According to r2SCAN+U, CuGeO3 (#148) has a compression modulus of 74 GPa. When CuGeO3 (Pmma) is measured, the bulk modulus is 40 GPa (energy-dispersive synchrotron X-ray diffraction).
At the r2SCAN+rVV10 level, Zr5Se8 (#8) shows a compression modulus of 50 GPa.
At the r2SCAN meta-GGA level, NaSH (#11) shows a compression modulus of 23 GPa.
At the r2SCAN meta-GGA level, K2Hg3F8 (#12) shows a compression modulus of 33 GPa.
At the r2SCAN+rVV10 level, CoPSe (#61) shows a compression modulus of 143 GPa.
According to r2SCAN+rVV10, Sc7Ga2Te2 (#44) has a compression modulus of 74 GPa.
According to DFT-LDA, Ti3PbC (#221) has a compression modulus of 166 GPa.
At the r2SCAN+U level, K2Fe2O(BO3)2 (P321) shows a compression modulus of 48 GPa.
According to r2SCAN meta-GGA, Pb2OSe (#11) has a compression modulus of 23 GPa.
According to r2SCAN meta-GGA, CrIrO4 (#65) has a compression modulus of 257 GPa.
According to r2SCAN meta-GGA, MgIn2Te4 (#82) has a compression modulus of 25 GPa.
At the GGA-PBEsol level, Sc7Al3 (#71) shows a compression modulus of 70 GPa.
At the r2SCAN meta-GGA level, PbBiO2I (#107) shows a compression modulus of 47 GPa. Measurements on PbBiO2I (tetragonal Sillen X, I4/mmm) find a bulk modulus of 43 GPa (powder, 300 K, high-pressure synchrotron XRD).
At the r2SCAN meta-GGA level, Zr6NiSb2 (P-62m) shows a compression modulus of 121 GPa.
At the r2SCAN meta-GGA level, Ni3Se8 (R-3) shows a compression modulus of 62 GPa.
At the r2SCAN meta-GGA level, VSCl (#12) shows a compression modulus of 24 GPa.
According to r2SCAN meta-GGA, SrSc2O4 (Cmcm) has a compression modulus of 155 GPa.
According to r2SCAN+rVV10, LaVGe3 (P63/mmc) has a compression modulus of 94 GPa.
According to r2SCAN+rVV10, In2SnS (#122) has a compression modulus of 46 GPa.
At the r2SCAN+rVV10 level, ScSCl (#59) shows a compression modulus of 33 GPa.
According to r2SCAN meta-GGA, spinel CdCr2S4 has a compression modulus of 89 GPa.
According to r2SCAN+D4, Ge2S3 (C2) has a compression modulus of 18 GPa.
At the r2SCAN+D4 level, 1T-HfTe2 shows a compression modulus of 24 GPa.
At the r2SCAN meta-GGA level, Zr2TaC2 (#12) shows a compression modulus of 191 GPa.